We ran r²SCAN on cubic perovskite YAlO3 and found that its volume per atom is 10 A^3/atom. In experiments on YAlO3 (P63/mmc), the volume is 12.34 Å³/atom (diffraction). When an atomically thin sheet of VSe2 (+1.6% biaxial strain in its plane) is calculated with PBE (remark: not the ground state), the spin polarisation in the vicinity of the Fermi level is -4.29 %, the largest local spin magnetic moment μ_spin is 0.780 μ_B, the ΔE vs. the undeformed cell is 2.855 meV atom⁻¹ and the average in-plane stress (tensile positive) is 1.035 N/m.